Hf2N2Se in P63/mmc, hexagonal, +1.5% biaxial strain in the (0001) plane, other dimensions held by PET-OMat-S (machine-learned potential) (remark: without LO-TO splitting) => top zone-centre optical mode 647 1/cm
W5Ru3 in Cmmm by HSE06 => cell volume per atom 15 Å³/atom
TiIrCoAl in F-43m, cubic by PBEsol => ⟨v_F⟩ 3.360 10⁵ m/s, modulus of rigidity (Hill average) 95.95 GPa, Young's modulus E in the Hill approximation 251.2 GPa, stiffness matrix element C11 301.8 GPa, stiffness matrix element C12 177.8 GPa, stiffness matrix element C44 128.6 GPa
vanadium metal in Im-3m, cubic, +1.5% uniaxial strain along [111] by AM05 (remark: doubtful: the average over energy may be far from the value at the Fermi level itself, and can even change the other way) => DOS within ~0.2 eV of E_F 1.745 states/eV per atom
HfNi4Au in F-43m, cubic by PBEsol => Drude ħω_p (rms average over x, y and z) 3.533 eV, direction-averaged ρλ 12.69 10⁻¹⁶ Ω m², ν_H 0.298, polycrystalline P-wave velocity 5.125 km s⁻¹, transverse sound velocity v_t of the polycrystalline aggregate 2.748 km s⁻¹, Θ_D (elastic) 392.0 K
SnPS3 in R-3, rhombohedral, -3% uniaxial strain along [11-20] by r2SCAN+rVV10 (remark: doubtful: the cells may differ in a second way, such as a distortion that only some of them made, so their differences needn't come from the stated change) => E_strained − E_unstrained -1.108 meV atom⁻¹, uniaxial stress (tension positive) 0.247 GPa
SrNi2As2 in I4/mmm, tetragonal, +3% biaxial strain in the (100) plane, other dimensions held by HSE06 => computed band gap 0.0 eV; vs experiment: unstrained SrNi2As2 (I4/mmm): band gap 0 eV (a metal, no gap)
PdCuZn2 in Fm-3m, on the lattice of PdCuAl2 by r2SCAN => DOS within ~0.2 eV of E_F 0.296 states/eV per atom, ⟨v_F⟩ 11.74 10⁵ m/s, Drude ħω_p (rms average over x, y and z) 9.075 eV, direction-averaged ρλ 7.210 10⁻¹⁶ Ω m²
Ta5V in Cmmm, +1.5% biaxial strain in the (010) plane by HSE06 => DOS within ~0.2 eV of E_F 1.040 states/eV per atom, E_strained − E_unstrained 5.471 meV atom⁻¹, mean in-plane normal stress in the tension-positive convention 3.352 GPa
W2VMoC4 in R3m, rhombohedral, on the lattice of Ti2VMoC4 by r2SCAN => DOS within ~0.2 eV of E_F 0.531 states/eV per atom
Cu2C in Fm-3m, cubic by PBEsol+SOC => computed band gap 0.0 eV
FeSi2 in Fm-3m, -1% biaxial strain in the (111) plane by PBEsol => computed band gap 0.0 eV; vs experiment: unstrained FeSi2 (β, Cmce): band gap 0.87 eV (pseudo-direct, approximate)
Ba2ZrTiN4 in P4mm, tetragonal by PBEsol (remark: doubtful: two programs disagree under PBEsol) => one-third of the trace of the high-frequency dielectric tensor 9.585, orientationally averaged refractive index in the long-wavelength limit 3.096
defect chalcopyrite CdAl2Te4 in I-4 by LDA => cell volume per atom 31 Å³/atom
Ta4Ti2C3 in P31m by HSE06 => computed band gap 0.0 eV
NaLiZnO2 in P3m1, trigonal by TASK => computed band gap 3.5 eV